- gamma titanium aluminide(101) surface: DFT-PBE γ_surf 1.71 J m-2
- LuIn3 in Pm-3m: DFT-PBE ΔEf -0.32 eV/atom
- intermetallic Mg6Cd2Sn in P-62m: DFT-r2SCAN atomic volume 21.9 A^3/atom
- magnesium zinc oxide (Mg3ZnO4) in Pm-3m: DFT-r2SCAN shear modulus of elasticity 119 GPa, elastic modulus (E) 290 GPa
- Pt/Ir(111) under +1% strain at 150 °C and 10000 Pa: PBE (remark: counted from water less hydrogen) energy of O(ads) 1.74 eV
- intermetallic LaNi4Al in Cmmm: DFT-r2SCAN crystal density 7.57 g/cc, decomposition energy (negative if stable) -17 meV atom⁻¹, cohesive energy 4.77 eV/atom, D(EF) 0.37 per eV per atom
- intermetallic YPt3 in R-3m: DFT-r2SCAN net magnetization 0.00 Bohr magnetons per atom
- CrBrCl2 in C2/m: r²SCAN+rVV10 E_exfol 13.3 meV/Å², exfoliation energy without dispersion correction 2.3 meV/Å²
- ArTl2BaO2 in R-3m, (0001) surface: band alignment in G0W0 (on r²SCAN's bands) IP (G0W0, most stable surface) 5.97 eV, G0W0 electron affinity 2.47 eV
- MAB phase AlMo2B2: DFT-r2SCAN ΔEf -0.48 eV/atom
- Ni3Pr2As2P2 in P-4m2: DFT-r2SCAN crystal density 7.19 g/cc, decomposition energy (negative if stable) 46 meV atom⁻¹, D(EF) 0.40 per eV per atom
- cubic indium(III) nitride(110) surface: r²SCAN+rVV10 γ_surf 1.73 J m-2
- HfSi2 in Cmmm, (111) surface: DFT-r2SCAN γ_surf 1.51 J m-2
- Na5IO6 in C2/m: the study of doping limits (r²SCAN+rVV10, against HSE06's band edges) p-type Fermi-level pinning energy above the valence-band maximum 0.71 eV
- CsTl2F3 in P21/m: DFT-HSE06 calculated minimum direct band gap 4.06 eV
- EuLi2SiS4 in I-42m: DFT-r2SCAN (remark: the magnetic order is undecided) net magnetization 0.88 Bohr magnetons per atom
- BaRh in Cmcm: DFT-r2SCAN ΔEf -0.22 eV/atom
- calcium magnesium iron hydride (Ca4Mg4Fe3H22) in P-43m: DFT-r2SCAN net magnetization 0.00 Bohr magnetons per atom
- Li2MgO2 in P-3m1: DD-r²SCANH difference between the lowest direct and fundamental band gaps (E_dir − Eg) in DD-r2SCANH 0.00 eV
- Heusler SnZrCo2(110) surface: DFT-PBE γ_surf 1.61 J m-2
- NbLaNaKO5 in P4/nmm: DFT-r2SCAN crystal density 4.47 g/cc, decomposition energy (negative if stable) -23 meV atom⁻¹, cohesive energy 5.87 eV/atom
- Cs2MgF4 in I4/mmm: GW (G0W0@r²SCAN) calculated band gap 10.36 eV
- 1-micron In2AsP layer with 3E16/cm³ doping: DFT-PBEsol excess energy over the binary phases 5.9 meV atom⁻¹
- Nb in Cu at 550 °C and −0.8 GPa: LDA (remark: positive pressure is hydrostatic tension) solute–vacancy pair binding energy (E_bind) 0.193 eV, solute relaxation volume Ω_rel 8.28 Å3, jump attempt frequency 5.53 THz, common logarithm of the diffusion constant of the solute in cm²/sec -14.18
- intermetallic LuIrGa in Pnma: DFT-r2SCAN crystal density 13.35 g/cc, decomposition energy (negative if stable) -23 meV atom⁻¹, cohesive energy 5.72 eV/atom, D(EF) 0.48 per eV per atom
- platinum lead phosphide (Pt5PbP) in P4/mmm: DFT-r2SCAN crystal density 17.49 g/cc, decomposition energy (negative if stable) 45 meV atom⁻¹, cohesive energy 5.21 eV/atom, D(EF) 0.29 per eV per atom
- bismuth mercury zinc oxide (BiHgZnO3) in P2/m, (10-1) facet: band alignment in G0W0 (on r²SCAN's bands) G₀W₀ ionisation potential (IP) 5.95 eV, depth of the G0W0 conduction band minimum below the vacuum level at the most stable surface 3.75 eV
- intermetallic Ca5Au4 in P2_1/c: DFT-PBE net magnetization 0.00 Bohr magnetons per atom
- ZnTa2O6 in P-31m: DFT-r2SCAN net magnetization 0.00 Bohr magnetons per atom
- In2O3: In2O3 with 3 O and 1 H added, in charge state −1, structure 094b22: PBEsol energy relative to the starting structure -0.23 eV
- Ba3NiCu2 in C2/m: DFT-r2SCAN atomic volume 35.0 A^3/atom
- silver copper sulfide (AgCuS) in Cmcm: DFT-r2SCAN atomic volume 18.3 A^3/atom [expt.: volume = 18.00 Å³/atom (diffraction)]